| Crystal | Space group | Case | Functional | Calculated smallest direct gap [eV] | lab value |
|---|---|---|---|---|---|
| In6Ga2Se5S3 | P3m1 | +1.5% uniaxial strain along [1-100] | HSE06@PBE | 0.977 | - |
| Li₂CdTa₂O₇ | #139 | - | r2SCAN meta-GGA | 2.992 | - |
| matlockite (PbFCl) | - | - | r2SCAN meta-GGA | 3.962 | band gap 5.2 eV (single crystal, reflection spectroscopy) |
| Ge₂SiN₄ | #9 | +3% (100) biaxial strain | HSE06@PBE | 3.643 | - |